Task: estimate the r2SCAN result for rhombohedral Zn7S4Se3 (R3m) (ordering with R3m symmetry, 14% of pairs unlike).
Answer: formation energy -0.91 eV atom⁻¹

Task: estimate the PET-OMat-S (machine-learned potential) result for hexagonal WMo2N3 (P63/mmc).
Answer: G_VRH 219.2 GPa, Young's modulus (Voigt–Reuss–Hill average) 543.7 GPa, C11 555.3 GPa, C12 217.7 GPa, C13 217.3 GPa and C33 752.4 GPa

Q: What does r2SCAN+rVV10 give for trigonal Li3Ag3PAs (P3m1)?
A: The calculated energy gap is 0.00 eV.

Q: What does PBE+D3(BJ) give for gray selenium (Se) ((11-20) plane strained biaxially by +2%)?
A: The lattice parameter a is 4.102 angstrom, the cell length c is 5.238 angstrom, the density is 5.256 g/cm^3, the average nearest-neighbor distance ⟨d_NN⟩ is 2.446 angstrom, the shortest bond length from Se to its first coordination sphere is 2.443 angstrom and the d_max from Se to its first coordination shell is 2.453 angstrom.
Measurements on unstrained Se (gray (metallic), hexagonal, P3121) find a density of 4.81 g/cm³ (293 K). Measurements on unstrained Se (γ, P3121) find a = 4.36, c = 4.96 Å.

Task: estimate the LDA result for orthorhombic MgSiO3 (magnesium metasilicate) (Pbcn) (-4.5% biaxial strain parallel to (010), zero out-of-plane strain) (remark: doubtful).
Answer: strain energy per atom 47.93 meV/atom

Q: What does PBE give for tetragonal SrFeO2 (P4/mmm) (+2.4% biaxial strain parallel to (001), zero out-of-plane strain)?
A: The density of states N(E) averaged over approximately E_F ± 0.2 eV is 0.492 states/eV per atom, the average electron speed at the Fermi level is 3.193 10⁵ m/s, the near-E_F spin polarization is -69.96 % and the highest spin magnetic moment among all atomic sites is 2.896 μB.
Experiment gives SrFeO2 (P4/mmm) an ordered moment of 3.6 μB (for Fe, at 10 K, by neutron diffraction, on a powder).

Q: What does PBE+D3(BJ) give for zinc-blende AlAs (F-43m) (at 4 GPa)?
A: The cell volume per atom is 21.7 A^3/atom.
In experiments on AlAs (F-43m) at ambient pressure, the volume is 22.67 Å³/atom (diffraction).

Task: estimate the PBEsol result for BaSrTi2O6 (P4/mmm) (+3.6% biaxial strain in the (110) plane, other dimensions held).
Answer: CBM effective mass 0.59 m_0

Q: What does PBEsol give for a 2D form of Sb2Te3 (diantimony tritelluride) (uniaxially strained by -0.8% along a shortest lattice vector)?
A: The electron affinity (EA) is 4.22 eV.

Q: What does PBE give for tetragonal SiO2 (silicon(IV) oxide) (I41/amd)?
A: The structural energy difference relative to the P213 form is 237.5 meV/atom.

Task: estimate the r2SCAN result for Cu2Sb (P4/nmm).
Answer: cell volume per atom 16.2 A^3/atom
Measurements on Cu2Sb (P4/nmm) find a volume of 16.28 Å³/atom (diffraction).

Task: estimate the r2SCAN+D3(BJ)-ATM result for In2S2Se (P-3m1).
Answer: density of states N(E) averaged over approximately E_F ± 0.2 eV 0.148 states/eV per atom

Task: estimate the MACE-MPA-0 (machine-learned potential) result for orthorhombic TaCuAl (Cmmm).
Answer: cell volume per atom 15.0 A^3/atom

Q: What does r2SCAN give for TiCo6Ge3Si3 (P3m1) (-3% biaxial strain in the (0001) plane)?
A: The calculated energy gap is 0.00 eV.

Task: estimate the PBEsol result for tetragonal ZrHfSe4 (P4/mmm).
Answer: formation energy -1.01 eV atom⁻¹

Q: What does PBE give for trigonal GaSbN2 (P3m1) (at 0.5 GPa) (remark: without LO-TO splitting)?
A: The ω_max(Γ) is 633 cm-1.

Q: What does PBE give for hexagonal AuCuV2Se4 (P-6m2) (at 15 GPa)?
A: The lattice parameter a is 3.116 angstrom, the cell length c is 15.73 angstrom, the density is 8.515 g/cm^3 and the average nearest-neighbor distance ⟨d_NN⟩ is 2.343 angstrom.

Task: estimate the r2SCAN+D3(BJ) result for cubic Sr2AlBiO6 (Fm-3m) (at 9 GPa) (remark: doubtful).
Answer: reciprocal of the direction-averaged inverse hole effective mass 0.962 m_0

Task: estimate the GFN1-xTB (tight binding) result for cubic gallium monoarsenide ((001) plane strained biaxially by +3%).
Answer: strain energy per atom 10.30 meV/atom and average of the two in-plane principal stresses (tension taken as positive) 2.199 GPa

Q: What does PBE give for orthorhombic Ni3Ag3Sn2 (Pmm2) ([001] axis strained uniaxially by +1.6%)?
A: The lattice parameter a is 4.427 angstrom, the lattice parameter b is 5.660 angstrom, the cell length c is 5.203 angstrom, the density is 9.390 g/cm^3, the average nearest-neighbor distance ⟨d_NN⟩ is 2.681 angstrom and the shortest bond length from Ni to its first coordination sphere is 2.627 angstrom.

Task: estimate the HSE06 result for NaCrO2 (C2/m) (on the lattice of CuCrO2).
Answer: calculated energy gap 2.24 eV

Task: estimate the TPSS result for hexagonal WMo3S8 (P63/mmc) (remark: doubtful: it includes the strain energy of another functional's geometry).
Answer: energy per atom referenced to the Pmm2 atomic arrangement -0.664 meV/atom

Task: estimate the HSEsol result for HfSi2C3 (P3m1).
Answer: calculated direct gap E_g,dir 1.218 eV

Task: estimate the PBEsol result for tetragonal La2FeAlO6 (P4/mmm).
Answer: lattice parameter a 3.777 angstrom, cell length c 7.614 angstrom, density 6.981 g/cm^3 and average nearest-neighbor distance ⟨d_NN⟩ 2.041 angstrom

Task: estimate the PBEsol result for rhombohedral MgMn4S6 (R-3).
Answer: density of states N(E) averaged over approximately E_F ± 0.4 eV 0.554 states/eV per atom, near-E_F spin polarization -2.45 % and highest spin magnetic moment among all atomic sites 3.117 μB

Task: estimate the CHGNet 0.3.0 (machine-learned potential) result for Ta2O5 (Cmmm) (+1% uniaxial strain along [010]) (remark: without LO-TO splitting).
Answer: ω_max(Γ) 817 cm-1

Q: What does PET-MAD-S 1.6 (machine-learned potential) give for tetragonal IrCuAl2 (P4/mmm) (at 8 GPa) (remark: without LO-TO splitting)?
A: The ω_max(Γ) is 412 cm-1.

Q: What does HSE06 give for rhombohedral Mg2Cd2HgS5 (R3m)?
A: The calculated direct gap E_g,dir is 1.951 eV.

Q: What does LDA give for cubic ScAs (scandium monoarsenide) (Fm-3m) (using the ScSb cell parameters) (remark: without LO-TO splitting)?
A: The ω_max(Γ) is 148 cm-1.

Q: What does PBEsol give for rhombohedral GaF3 (gallium(III) fluoride) (R-3c)?
A: The C33 is 128.6 GPa, the C44 is 66.53 GPa, the Poisson's ratio (Voigt–Reuss–Hill average) is 0.113, the v_L (polycrystal) is 4.777 km/s, the transverse wave speed c_T in a polycrystalline solid is 3.155 km/s and the Debye temperature (elastic) is 451.4 K.

Q: What does PBE+D4 give for trigonal In2Ga2SSe3 (P3m1)?
A: The CBM effective mass is 0.10 m_0.

Task: estimate the PBE result for GaAl2P2As (Cm) (+2% biaxial strain in the (001) plane).
Answer: d_max from Ga to its first coordination shell 2.495 angstrom and (001) out-of-plane strain -0.816 %